Ho2O3 (C2/m) | HSE06 hybrid DFT (remark: 4f levels left out) | theoretical direct band gap 5.84 eV | theoretical Eg^SOC 5.60 eV [experiment: Ho2O3 (Ia-3): band gap = 5.3 eV]
silica (I-42d, tetragonal) | HSE06 hybrid DFT | theoretical direct band gap 7.88 eV [experiment: SiO2 (P42/mnm): optical gap = 8.75 eV (single crystal, 290 K, optical absorption threshold)]